{"compound": "MgB2O4", "space_group": "Pbcn", "method": "r2SCAN", "bulk modulus [GPa]": 72}
{"compound": "PX-phase TiPbO3", "experiment": "TiPbO3 (tetragonal perovskite, P4mm): bulk modulus 82.4 GPa (powder, 298 K, Birch-Murnaghan fit, K0' fixed at 4, diamond-anvil X-ray diffraction)", "method": "r2SCAN", "bulk modulus [GPa]": 68}
{"compound": "BiSmTe3", "space_group": "R3m, rhombohedral", "method": "r2SCAN+D4", "bulk modulus [GPa]": 26}
{"compound": "Bi5S7", "space_group": "C2/m, monoclinic", "method": "r2SCAN+rVV10", "bulk modulus [GPa]": 44}
{"compound": "CdHg2Te2S", "space_group": "Cmc21, orthorhombic", "method": "r2SCAN+rVV10", "bulk modulus [GPa]": 48}
{"compound": "PdPt4Sb2", "space_group": "P4/mmm", "method": "r2SCAN+rVV10", "bulk modulus [GPa]": 190}
{"compound": "Ga4Y4O11", "space_group": "P1, triclinic", "method": "r2SCAN", "bulk modulus [GPa]": 129}
{"compound": "Tm3S4", "space_group": "Cmmm", "method": "r2SCAN+rVV10", "bulk modulus [GPa]": 78}
{"compound": "Al10Fe2Y", "space_group": "Cmcm, orthorhombic", "method": "LDA", "bulk modulus [GPa]": 120}
{"compound": "Lu2Ba3O7", "space_group": "I4/mmm, tetragonal", "method": "r2SCAN", "bulk modulus [GPa]": 102}
{"compound": "Hf2N", "space_group": "Pnnm", "method": "r2SCAN", "bulk modulus [GPa]": 200}
{"compound": "Hg2Cd3SeS4", "space_group": "I-4m2", "method": "r2SCAN+rVV10", "bulk modulus [GPa]": 59}
{"compound": "scheelite-type ReKO4", "experiment": "bulk modulus 18 GPa", "method": "r2SCAN", "bulk modulus [GPa]": 25}
{"compound": "HgCrTeO6", "space_group": "P312", "method": "r2SCAN", "bulk modulus [GPa]": 121}
{"compound": "Sc2GeCl2", "space_group": "R-3m, rhombohedral", "method": "r2SCAN+D4", "bulk modulus [GPa]": 29}
{"compound": "Cd6PbO8", "space_group": "Fm-3m, cubic", "method": "r2SCAN", "bulk modulus [GPa]": 125}
{"compound": "IrSnTe", "space_group": "P21/c, monoclinic", "method": "r2SCAN+rVV10", "bulk modulus [GPa]": 120}
{"compound": "Ga3Ru4W", "space_group": "R-3m, rhombohedral", "method": "r2SCAN", "bulk modulus [GPa]": 252}
{"compound": "Zn2Ca4N", "space_group": "I41/amd, tetragonal", "method": "r2SCAN", "bulk modulus [GPa]": 43}
{"compound": "HgNdCsTe3", "space_group": "Cmcm, orthorhombic", "method": "r2SCAN+rVV10", "bulk modulus [GPa]": 21}
{"compound": "MgScAlO4", "space_group": "R3m", "experiment": "MgScAlO4 (rhombohedral YbFe2O4-type layered, R-3m): bulk modulus 143 GPa (300 K, high-pressure synchrotron powder XRD)", "method": "r2SCAN+rVV10", "bulk modulus [GPa]": 183}
{"compound": "LiTl4F5", "space_group": "P-1", "method": "r2SCAN+rVV10", "bulk modulus [GPa]": 17}
{"compound": "ZrY5N4", "space_group": "C2/m, monoclinic", "method": "r2SCAN", "bulk modulus [GPa]": 117}
{"compound": "In4Te3", "space_group": "Pnnm, orthorhombic", "method": "r2SCAN", "bulk modulus [GPa]": 25}